First-principles data

## Ta₃VW₂N₆ in Pmm2, biaxial ε∥ = -1.5%, (001) plane
GGA-PBEsol results
volume: 9.9 A^3/atom

## dhcp La in P63/mmc
CHGNet 0.3.0 (machine-learned potential) results
volume: 37.7 A^3/atom
measured: volume = 37.42 Å³/atom (diffraction)

## LaY₂ScO₆ in P3m1
WC results
volume: 13.4 A^3/atom

## In₂AlGaP₄ in Pm
GGA-PBE results
volume: 23.5 A^3/atom